| crystal | symmetry | functional | result | expt. |
|---|---|---|---|---|
| Cs2MgSn | Cmcm | DFT-r2SCAN | calculated Eg^dir 0.54 eV | - |
| GeO8Ti3 | P2/m | DFT-HSE06 | calculated Eg^dir 3.19 eV; calculated band gap including spin-orbit coupling 3.19 eV | - |
| Cd2MgS3 | Cmc21 | DFT-HSE06 | calculated Eg^dir 2.94 eV; calculated band gap including spin-orbit coupling 2.92 eV | - |
| β-Ga2O3 | C2/m | DFT-HSE06 | calculated Eg^dir 4.20 eV; calculated band gap including spin-orbit coupling 4.18 eV | smallest direct gap = 4.9 eV (β, ARPES), band gap = 4.8 eV (β, 298 K) |
| monoclinic NbO4Y | - | DFT-r2SCAN | calculated Eg^dir 4.31 eV | band gap = 4.1 eV |
| P3Sr | C2/m | DFT-HSE06 | calculated Eg^dir 0.92 eV; calculated band gap including spin-orbit coupling 0.92 eV | - |
| LaN3Ta | P21/c | DFT-HSE06 | calculated Eg^dir 1.54 eV | - |
| BC4CuN4 | P-43m | DFT-r2SCAN | calculated Eg^dir 3.60 eV | - |
| BaCaI4 | P2/c | r²SCAN+rVV10 | calculated Eg^dir 4.16 eV | - |
| Ga3AlN4 | Pm | DFT-HSE06 | calculated Eg^dir 3.76 eV; calculated band gap including spin-orbit coupling 3.76 eV | Al0.25Ga0.75N (alloy): optical gap = 4.2 eV (film, nanostructure, 10 K, approximate absorption edge, waveguide layer in GaN quantum dot heterostructure, photoluminescence excitation); Ga3AlN4 (alloy, P63mc): band gap = 3.95 eV (film, 106 nm, 300 K, spectroscopic ellipsometry) |
| BaCdS2 | Pnma | DFT-HSE06 | calculated Eg^dir 2.64 eV; calculated band gap including spin-orbit coupling 2.64 eV | - |
| CaNi4O8 | R-3m | r²SCAN+U | calculated Eg^dir 0.63 eV | - |